Simulation summary

hexagonal SrLiPO4 [P6_3] by HSE06 => volume 13.0 Å³/atom
AuTaN2 (gold tantalum nitride) [R-3m] by r2SCAN+rVV10 => volume 13.2 Å³/atom
VCoB3 (vanadium cobalt boride) [Cmcm] by PBE => volume 8.5 Å³/atom; vs observed: volume 7.95 Å³/atom (diffraction)
AgZr3Te6 (silver zirconium telluride) [R-3] by r2SCAN+rVV10 => volume 28.9 Å³/atom